DFT results

When Ga2 In1 O6 Sc1 in P-3m1 (shear strain of +3% between the [0001] and [1-100] directions) is calculated with DFT (LDA), the m_e* is 0.28 m0. When Sc2AlBN4 in Cm is calculated with DFT-PBEsol, the mass density is 3.463 g/cm^3, the mean nearest-neighbour distance is 1.761 angstrom, the unit-cell edge length a is 10.71 angstrom, the b lattice parameter is 3.221 angstrom, the unit cell dimension c is 6.013 angstrom and the conventional unit-cell parameter β is 121.8 °. We ran DFT-PBE on wurtzite SiGe in P6_3mc (remark: doubtful: it includes the strain energy of another functional's geometry) and found that its E_f is 0.05 eV atom⁻¹. We ran revTPSS on Cl1 H1 Na2 in R-3m (biaxially strained by +2% in the (0001) plane) and found that its V/N is 19.1 Å³/atom. When Mg3Mn2O7 in Cmc21 is calculated with PBE+U, the V/N is 9.8 Å³/atom. We ran LAK on Ba1 Nb2 O6 Sn1 in P4/mmm (lattice fixed to that of PbSnNb2O6) and found that its DOS within ~0.2 eV of E_F is 0.295 states/eV per atom. When Fe1 La1 Ni4 in P-6m2 (biaxially strained by +2.25% in the (0001) plane) is calculated with DFT-PBEsol, the DOS within ~0.2 eV of E_F is 1.011 states/eV per atom, the spin polarization P close to the Fermi level is -52.74 %, the highest spin magnetic moment among all atomic sites is 2.587 Bohr magnetons, the ΔE vs. the undeformed cell is 8.545 meV per atom and the direction-averaged in-plane stress σ_ip (positive for tension) is 4.590 GPa. Measurements on unstrained Fe1 La1 Ni4 (alloy, P6/mmm) find an ordered moment of 2.11 μB (for Fe, 20 K, neutron powder diffraction). We ran LAK on rock-salt ZrN in Fm-3m and found that its elastic tensor component C44 is 124.1 GPa, its ν_H is 0.246, its longitudinal wave speed c_L in a polycrystal is 8.004 km s⁻¹, its isotropic aggregate V_S is 4.644 km s⁻¹ and its Debye temperature Θ_D from the average sound velocity is 662.9 K. In the lab, ZrN (Fm-3m) shows a C44 of 138 GPa (rock salt), a Poisson's ratio of 0.22 (sound velocity) and a Debye temperature of 515 K (calorimetric, heat capacity). When S3 Se1 W2 in P3m1 (at 3 GPa) is calculated with GFN1-xTB (tight binding), the V/N is 16.7 Å³/atom. We ran PET-OMAD-S (machine-learned potential) on Hf1 S8 Sn3 in R-3m (+1.5% biaxial strain in (0001), no Poisson relaxation) and found that its ΔE vs. the undeformed cell is 3.313 meV per atom and its direction-averaged in-plane stress σ_ip (positive for tension) is 1.446 GPa. We ran GW (G0W0 from PBE) on marcasite-type OsP2 in Pnnm (uniaxial ε_[010] = +1.6%, ε_⊥ = 0) and found that its calculated min. direct gap is 1.087 eV. We ran MACE-MPA-0+D3(BJ) (machine-learned potential) on Al1 As2 Ga2 Sb1 in Imm2 and found that its G_H is 29.23 GPa, its VRH Young's modulus is 76.38 GPa, its ν_H is 0.307, its Vickers hardness predicted by an empirical model is 4.414 GPa, its longitudinal wave speed c_L in a polycrystal is 4.617 km s⁻¹ and its isotropic aggregate V_S is 2.439 km s⁻¹. When Mo2 Se1 Te7 W2 in P3m1 (shear strain of +3.6% between the [1-100] and [0001] directions) is calculated with vdW-DF-cx, the calculated bandgap is 0.54 eV. We ran PET-OMat-S (machine-learned potential) on Mo1 O6 W1 in Pmm2 (uniaxially strained by -1.5% along [100]) and found that its V/N is 14.2 Å³/atom. When Al3 B5 P8 in P3m1 is calculated with MACE-MPA-0 (machine-learned potential) (remark: doubtful: it includes the strain energy of another functional's geometry), the E_f is -0.01 eV atom⁻¹. We ran revPBE on Ag1 Co1 in P-6m2 (spins antiparallel between neighbouring (0001) planes) and found that its DOS within ~0.4 eV of E_F is 1.063 states/eV per atom and its highest spin magnetic moment among all atomic sites is 1.824 Bohr magnetons. When Co1 Mn1 O6 Sr2 in Fm-3m (uniaxially strained by -0.8% along [110]) is calculated with DFT-PBE, the calculated bandgap is 0.00 eV. When Hf1 Mn1 O6 Sr2 in P4/mmm (uniaxially strained by -2% along [001]) is calculated with DFT-PBEsol (remark: not the ground state; doubtful), the DOS within ~0.2 eV of E_F is 0.209 states/eV per atom and the spin polarization P close to the Fermi level is 90.63 %. When In1 Lu2 N4 Sc1 in I-4m2 (biaxially strained by -0.75% in the (110) plane) is calculated with DFT-PBEsol, the V/N is 12.4 Å³/atom. We ran PBE+D3 on In1 K1 Se2 in I-42d (biaxially strained by +2% in the (001) plane) and found that its calculated min. direct gap is 1.261 eV. Experimentally, In1 K1 Se2 (C2/c) has a band gap of 2.71 eV (film, UV/visible spectroscopy). When Ga1 Hg2 Pb2 Pt1 in R-3m is calculated with DFT-PBE, the DOS within ~0.2 eV of E_F is 0.380 states/eV per atom. When Ag1 Lu1 Os1 Y1 in F-43m is calculated with PET-MAD-S 1.6 (machine-learned potential), the E_f is -0.31 eV atom⁻¹. When Hf4 N5 Zr1 in R-3m (at 3 GPa) is calculated with DFT-PBEsol, the V/N is 11.3 Å³/atom. When ε-InSe in P-6m2 (biaxially strained by -0.8% in the (0001) plane) is calculated with HSE06@PBE, the calculated bandgap is 1.05 eV. When unstrained InSe (P-6m2) is measured, the band gap is 1.31 eV (4 K, near-band-edge photoluminescence peak). We ran DFT (LDA) on alpha-Sn and found that its G_H is 27.72 GPa, its VRH Young's modulus is 69.15 GPa, its elastic tensor component C11 is 72.23 GPa, its elastic tensor component C12 is 32.38 GPa, its elastic tensor component C44 is 34.57 GPa and its ν_H is 0.248. Measurements on Sn (Fd-3m) find a C11 of 70 GPa (inelastic neutron scattering data), a C12 of 29 GPa (diamond) and a C44 of 36.2 GPa (gray tin, 300 K). Measurements on Sn (beta (white tin), I41/amd) find a Poisson's ratio of 0.33. Measurements on Sn (body-centred tetragonal, I41/amd) find a shear modulus of 19 GPa and a Young's modulus of 55 GPa. When Ce1 H6 La1 in R-3m is calculated with DFT-PBEsol, the E_f is -0.58 eV atom⁻¹. When In1 O4 Rb1 Si1 in P6_3 is calculated with DFT-r2SCAN, the calculated bandgap is 3.33 eV. We ran DFT-r2SCAN on Co in Fm-3m and found that its DOS within ~0.2 eV of E_F is 0.702 states/eV per atom, its average Fermi velocity is 5.210 10⁵ m/s, its spin polarization P close to the Fermi level is -65.01 % and its highest spin magnetic moment among all atomic sites is 1.915 Bohr magnetons. In experiments on Co (cubic close-packed (fcc), nanocrystalline, Fm-3m), the ordered moment is 1.8 μB (film, 21.6 nm, for Co, 300 K, SQUID magnetometry). We ran PET-OMat-S (machine-learned potential) on C3 Mo1 N3 Ta5 in P3m1 (uniaxially strained by -1% along [11-20]) and found that its V/N is 10.8 Å³/atom. When α-NiS in P6_3/mmc (biaxially strained by +2% in the (0001) plane) is calculated with DFT-PBEsol (remark: without LO-TO splitting), the highest phonon wavenumber at q = 0 (without LO–TO splitting) is 283 cm^-1. Measurements on unstrained NiS (R3m) find a highest zone-centre phonon of 370 cm⁻¹ (Raman). When Hf1 N4 Nb1 Ti2 in P4mm (biaxially strained by -0.75% in the (100) plane) is calculated with PET-MAD-S 1.6 (machine-learned potential), the V/N is 10.4 Å³/atom. When Mg1 Ni1 O2 in R-3m is calculated with DFT-PBEsol, the unit-cell edge length a is 2.979 angstrom, the unit cell dimension c is 14.17 angstrom, the mass density is 5.258 g/cm^3, the mean nearest-neighbour distance is 2.086 angstrom, the shortest center-to-vertex distance in the Ni coordination polyhedron is 2.087 angstrom and the distance from Ni to its farthest first-shell neighbor is 2.087 angstrom.